{"formula": "K2VNbO6", "sg": "Fm-3m", "xc": "B3LYP", "calculated minimum direct band gap [eV]": 2.091}
{"formula": "VSSe", "sg": "P3m1", "case": "+1.6% biaxial strain in the (0001) plane, other dimensions held", "xc": "PBE+D3(BJ)", "mean nearest-neighbour distance [Å]": 2.407, "minimum first-shell distance around S [Å]": 2.341, "longest S bond length in the first coordination shell [Å]": 2.365}
{"formula": "ordered ScTe0.5Se0.5", "sg": "P3m1", "case": "+1.6% biaxial strain in the (0001) plane, other dimensions held", "xc": "PBE+D3(BJ)", "strain energy E_s [meV/atom]": 4.281, "mean biaxial stress (tension positive) [GPa]": 1.773}
{"formula": "TiVO4", "case": "sheet, +0.8% biaxial strain in its plane", "xc": "SevenNet-0 (machine-learned potential)", "strain energy E_s [meV/atom]": 1.504, "mean in-plane stress (σ_xx + σ_yy)/2 (negative in compression) [N/m]": 1.149}
{"formula": "L12 PaIr3", "case": "+2.4% biaxial strain in the (001) plane", "xc": "PET-MAD-S 1.6 (machine-learned potential)", "softest optical mode frequency at q = 0 (negative if unstable) [1/cm]": 87.65}
{"formula": "cubic perovskite YAlO3", "xc": "WC", "direction-averaged hole mass m_h (harmonic mean) [m_0]": 0.741}
{"formula": "LuIn2Al", "sg": "P4/mmm", "xc": "LDA (VWN)", "remark": "doubtful: the k-mesh, or the interpolation on it, may be too coarse", "near-Fermi-level density of states (DOS, window half-width ≈ 0.2 eV) [states/eV per atom]": 0.458, "⟨v_F⟩ [10⁵ m/s]": 6.436}
{"formula": "ZnGeN2", "sg": "R3m", "case": "+2% uniaxial strain along [0001]", "xc": "PET-OMAD-S+D3(BJ) (machine-learned potential)", "remark": "without LO-TO splitting", "ω_max(Γ) [1/cm]": 765, "measured": "unstrained ZnGeN2 (Pna21): highest zone-centre phonon 785.9 cm⁻¹ (single crystal, polarized micro-Raman)"}
{"formula": "HfZr3O8", "sg": "P1", "xc": "PBEsol", "remark": "doubtful: it includes the strain energy of another functional's geometry", "enthalpy of formation [eV/atom]": -3.55}
{"formula": "Cs4BiTaCl12", "sg": "R-3m", "case": "+0.5% biaxial strain in the (0001) plane", "xc": "WC", "direction-averaged hole mass m_h (harmonic mean) [m_0]": 3.505}
{"formula": "NbW2Ga6", "sg": "C222", "xc": "PET-MAD-S 1.6 (machine-learned potential)", "softest optical mode frequency at q = 0 (negative if unstable) [1/cm]": -30.65}
{"formula": "spinel CoNi2O4", "sg": "Fd-3m", "xc": "PBEsol", "remark": "doubtful", "atomic volume [Å^3/atom]": 9.3}
{"formula": "beta-Si3N4", "case": "+3.6% biaxial strain in the (0001) plane", "xc": "PBEsol", "softest optical mode frequency at q = 0 (negative if unstable) [1/cm]": 191.3, "average high-frequency dielectric constant": 4.428, "measured": "unstrained Si3N4 (P63/m): electronic permittivity 4"}
{"formula": "GeSi2O6", "sg": "C222", "case": "at 6 GPa", "xc": "PBE0", "calculated band-gap energy [eV]": 7.30}
{"formula": "Al2PBi", "sg": "P3m1", "xc": "PBEsol", "atomic volume [Å^3/atom]": 25.7}
{"formula": "SnMgO2", "sg": "P4mm", "xc": "MACE-MPA-0 (machine-learned potential)", "remark": "doubtful: it includes the strain energy of another functional's geometry", "enthalpy of formation [eV/atom]": -1.89}
{"formula": "W2TiVO8", "sg": "Cmm2", "xc": "r2SCAN", "near-Fermi-level density of states (DOS, window half-width ≈ 0.4 eV) [states/eV per atom]": 0.354}
{"formula": "LiAg3Cl4", "sg": "P-43m", "case": "-2% biaxial strain in the (001) plane", "xc": "PBE", "calculated density [g/cm³]": 3.821, "mean nearest-neighbour distance [Å]": 2.480, "minimum first-shell distance around Cl [Å]": 2.401, "longest Cl bond length in the first coordination shell [Å]": 2.614, "ε_zz (z normal to the (001) plane) [%]": 3.303}
{"formula": "WGePbO6", "sg": "P2", "case": "on the lattice of ZrGePbO6", "xc": "HSE06@PBE", "calculated minimum direct band gap [eV]": 4.501}
{"formula": "WSe2", "case": "sheet", "xc": "rev-vdW-DF2", "average in-plane Young's modulus Y_2D [N/m]": 120.2}
{"formula": "HfSSe", "case": "sheet", "xc": "PBE", "CBM depth below vacuum [eV]": 4.98}
{"formula": "MnFePt6", "sg": "P4/mmm", "xc": "PBEsol", "enthalpy of formation [eV/atom]": -0.24}
{"formula": "BaPbTi2O6", "sg": "P4/mmm", "case": "+2% biaxial strain in the (110) plane", "xc": "MACE-MPA-0+D3(BJ) (machine-learned potential)", "atomic volume [Å^3/atom]": 12.9}
{"formula": "WP2", "sg": "Cmc21", "case": "-1.2% biaxial strain in the (001) plane", "xc": "PBE", "lattice parameter a [Å]": 3.150, "unit-cell edge length b [Å]": 11.08, "lattice parameter c [Å]": 5.046, "calculated density [g/cm³]": 9.271, "mean nearest-neighbour distance [Å]": 2.267, "minimum first-shell distance around W [Å]": 2.474, "measured": "WP2 (beta, orthorhombic, Cmc21): a = 3.165, c = 4.973 Å (Cmc21 setting, on the paper's own axes); unstrained WP2 (MoP2 type, Cmc21): density 9.17 g/cm³"}
{"formula": "HfTiNb2N4", "sg": "P2/m", "xc": "PET-OMat-S (machine-learned potential)", "softest optical mode frequency at q = 0 (negative if unstable) [1/cm]": -189.0}
{"formula": "ZnPb3O4", "sg": "P4mm", "xc": "LDA", "remark": "doubtful: it includes the strain energy of another functional's geometry", "enthalpy of formation [eV/atom]": -1.26}
{"formula": "ordered Ge0.25Si0.75", "sg": "P3m1", "case": "-0.8% uniaxial strain along [0001]", "xc": "PBE0@PBE", "calculated minimum direct band gap [eV]": 1.760}
{"formula": "CoAgGe2", "sg": "Pmn2_1", "xc": "PBEsol", "lattice parameter a [Å]": 3.377, "unit-cell edge length b [Å]": 5.800, "lattice parameter c [Å]": 6.196, "calculated density [g/cm³]": 8.540, "mean nearest-neighbour distance [Å]": 2.408}
{"formula": "Ru3Rh2Al5", "sg": "P4/mmm", "case": "+2% biaxial strain in the (100) plane, other dimensions held", "xc": "SevenNet-0 (machine-learned potential)", "strain energy E_s [meV/atom]": 13.09, "mean biaxial stress (tension positive) [GPa]": 7.264}
{"formula": "HfSTe", "case": "sheet, +1.2% biaxial strain in its plane", "xc": "r2SCAN", "calculated minimum direct band gap [eV]": 0.960}
{"formula": "GeSi2", "sg": "Imm2", "case": "at 2 GPa", "xc": "LDA", "calculated minimum direct band gap [eV]": 0.967}
{"formula": "CeOTe", "sg": "F-43m", "xc": "r²SCAN+D3(BJ)", "direction-averaged hole mass m_h (harmonic mean) [m_0]": 1.263}